Calculated properties

## SrZrO₃ (Pm3̄m), cell parameters taken from SrRuO₃
PBE results
compression modulus: 283 GPa
experimental value: unstrained SrZrO3 (Pnma): bulk modulus 157 GPa (powder, quoted from McKnight et al. and Knight and Bull)

## 15R-ZnS (R3m)
LDA results
theoretical electronic band gap: 2.09 eV
experimental value: ZnS (phase not stated): band gap 3.7 eV (0 K)

## MgCd₃Se₄ (Amm2)
r2SCAN results
harmonic average of the effective mass of holes over crystal directions: 0.353 m0

## Sc₂PCl₃ (P4/mmm), ε_[110] = -1.5%, uniaxial
PBEsol results
V/N: 21.7 Å^3/atom

## paraguanajuatite (Bi₂Se₃)
PBE+D3(BJ) results
V/N: 28.2 Å^3/atom
experimental value: volume 28.38 Å³/atom (diffraction)

## In₂Ga₃AlSb₆ (P3m1)
PBEsol results
modulus of rigidity (Hill average): 24.86 GPa
Hill-averaged Young's modulus: 63.40 GPa
single-crystal elastic constant C11: 82.52 GPa
single-crystal elastic constant C12: 33.11 GPa
single-crystal elastic constant C13: 23.31 GPa
single-crystal elastic constant C33: 99.25 GPa

## Ti₂SiGe (P2/m), +3% (001) biaxial strain, out-of-plane dimension fixed
PET-OMAD-S (machine-learned potential) results
strain energy: 25.02 meV per atom
average in-plane stress (tensile positive): 8.437 GPa

## LaYS₃ (P3m1), ε_[112̄0] = +0.5%, uniaxial
PBEsol results
cell length a: 4.484 Å
cell length c: 6.868 Å
calculated density: 4.479 g/cm3
⟨dNN⟩: 2.759 Å
shortest bond length from Y to its first coordination sphere: 2.664 Å
longest center-to-vertex distance in the Y coordination polyhedron: 2.671 Å

## hcp In (P63/mmc)
PBEsol results
remark: without LO-TO splitting
highest phonon wavenumber at q = 0 (without LO–TO splitting): 124 cm-1

## InBAs₂ (P4̄m2)
PET-OMAD-S (machine-learned potential) results
remark: without LO-TO splitting
highest phonon wavenumber at q = 0 (without LO–TO splitting): 566 cm-1

## ReSeTe, 2D sheet
PBE results
E_vac − EF: 4.10 eV

## TaCrN₂ (P6̄m2), external pressure of 6 GPa
r2SCAN results
electronic density of states near the Fermi level (within about 0.2 eV): 0.550 states/eV per atom
⟨vF⟩: 1.888 10⁵ m/s
spin polarization near the Fermi level: 85.74 %
maximum atom-resolved spin moment: 1.079 Bohr magnetons

## GeSe, sheet
PW91 results
harmonic average of the effective mass of holes over crystal directions: 0.213 m0

## PbCd₂Te₃ (P3m1)
PBE+D3 results
formation energy: -0.32 eV per atom

## BaPbZr₂O₆ (Cm), -2.25% biaxial strain parallel to (100)
PBEsol results
strain energy: 13.45 meV per atom
average in-plane stress (tensile positive): -6.638 GPa

## GaAl2P3 (P3m1)
GW (G0W0@PBE) results
theoretical direct band gap: 2.895 eV

## cubic perovskite PbTiO₃
PBE results
V/N: 12.5 Å^3/atom
experimental value: PbTiO3 (P4mm): volume 12.66 Å³/atom (90 K, diffraction)

## AgBS₂ (I4̄2d)
PBE results
theoretical direct band gap: 2.226 eV

## Ta₂Nb₃C₂N₃ (Amm2), +3.6% biaxial strain parallel to (001)
rev-vdW-DF2 results
electronic density of states near the Fermi level (within about 0.2 eV): 0.523 states/eV per atom

## Na₂MgSe₂ (Ibam), ε_[001] = -1.2%, uniaxial
LDA results
strain energy: 0.381 meV per atom
uniaxial stress σ (positive in tension): -0.429 GPa

## Sn₇Si (P3m1), +0.75% biaxial strain parallel to (0001)
GFN1-xTB (tight binding) results
strain energy: 1.350 meV per atom
average in-plane stress (tensile positive): 0.876 GPa

## rock-salt LiBr (Fm-3m)
SCAN results
formation energy: -1.84 eV per atom
experimental value: formation enthalpy -83.7 kcal/mol (single crystal, 298 K)

## AlNbO4 (P-4m2), at 10 GPa
PBE results
V/N: 9.6 Å^3/atom

## BaCaTi2O6 (Fm-3m), +1.5% biaxial strain in the (111) plane, other dimensions held
r2SCAN+SOC results
theoretical direct band gap: 2.115 eV

## In₂SeS, 2D sheet, +1.2% in-plane biaxial strain
PBEsol results
remark: doubtful
conduction band minimum below the vacuum level: 4.66 eV

## Pb₂ZrTiO₆ (P4mm), -1.2% biaxial strain parallel to (001)
PBEsol results
softest optical mode frequency at q = 0 (negative if unstable): 39.63 cm-1

## Cd3Mg3S5Se (Pmm2)
PBEsol results
formation energy: -0.98 eV per atom

## Mo₃CrN₄ (C2/m), external pressure of 5 GPa
PBEsol results
cell length a: 4.834 Å
b-axis length: 2.787 Å
cell length c: 10.96 Å
calculated density: 8.902 g/cm3
⟨dNN⟩: 2.098 Å
shortest bond length from Mo to its first coordination sphere: 2.143 Å

## Ta₂Nb₂AsP₃ (Pmm2), [100] axis strained by +2.4%, remaining dimensions unchanged
r2SCAN results
theoretical electronic band gap: 0.00 eV

## VPtTe₄ (P2/m), -1.2% biaxial strain parallel to (001)
PBEsol results
longest center-to-vertex distance in the V coordination polyhedron: 2.704 Å
strain perpendicular to the (001) plane: 1.259 %

## WMo₃N₄ (P6̄m2), +3% biaxial strain parallel to (0001)
PBE results
V/N: 10.6 Å^3/atom

## CsRbTiCl₆ (F4̄3m)
SevenNet-l3i5 (machine-learned potential) results
V/N: 31.5 Å^3/atom